{"compound": "ILiO2", "space_group": "P42/ncm, no. 138", "method": "BEEF-vdW", "average volume per atom [A^3/atom]": 15.5}
{"compound": "Al3Mn2Pt", "space_group": "Pmmm, no. 47", "system": "↑↑↓↓", "method": "r²SCAN", "remark": "doubtful: it relaxed to a cell whose proportions differ from the given one's by over 8%", "average volume per atom [A^3/atom]": 13.9}
{"compound": "CoPdPt2", "space_group": "P4/mmm, no. 123", "system": "parallel spins", "method": "GGA-PBEsol", "average volume per atom [A^3/atom]": 13.8}
{"compound": "AlHfTa", "space_group": "P63/mmc, no. 194", "method": "HSE06", "average volume per atom [A^3/atom]": 18.3}
{"compound": "Cu3V", "space_group": "Pmmn, no. 59", "method": "GGA-PBEsol", "average volume per atom [A^3/atom]": 11.8}
{"compound": "MgSe2Te3Zn4", "space_group": "R3m, no. 160", "method": "SevenNet-0 (machine-learned potential)", "average volume per atom [A^3/atom]": 28.0}
{"compound": "S2SnZn", "space_group": "P-3m1, no. 164", "method": "WC", "average volume per atom [A^3/atom]": 19.7}
{"compound": "AgAu3Bi2In2", "space_group": "Fmmm, no. 69", "method": "GGA-PBEsol", "average volume per atom [A^3/atom]": 21.7}
{"compound": "AgAl5Cu4", "space_group": "P4/mmm, no. 123", "system": "+1.2% uniaxial deformation along [110]", "method": "PET-OMAD-S (machine-learned potential)", "average volume per atom [A^3/atom]": 13.7}
{"compound": "W4Ir2PtAg", "space_group": "Pmm2", "system": "-0.5% biaxial strain in the (001) plane", "method": "GGA-PBEsol", "average volume per atom [A^3/atom]": 14.9}
{"compound": "C29H23OP", "space_group": "Cc, no. 9", "method": "rVV10", "average volume per atom [A^3/atom]": 10.0, "lab value": "volume = 10.57 Å³/atom (273 K, diffraction)"}
{"compound": "Co4MnPb2Ti", "space_group": "P4/nmm, no. 129", "method": "SevenNet-0 (machine-learned potential)", "average volume per atom [A^3/atom]": 14.6}
{"compound": "Ag5Mg4Zr", "space_group": "P4/mmm, no. 123", "method": "WC", "average volume per atom [A^3/atom]": 18.0}
{"compound": "Cs2F6Tc", "space_group": "P-3m1, no. 164", "method": "r²SCAN", "average volume per atom [A^3/atom]": 18.6, "lab value": "volume = 18.66 Å³/atom (200 K, diffraction)"}
{"compound": "ClFRb", "space_group": "I4/mmm, no. 139", "method": "r²SCAN", "average volume per atom [A^3/atom]": 24.7}
{"compound": "AgBa4CuIn2O8", "space_group": "I4/mmm, no. 139", "method": "MACE-MPA-0 (machine-learned potential)", "average volume per atom [A^3/atom]": 20.5}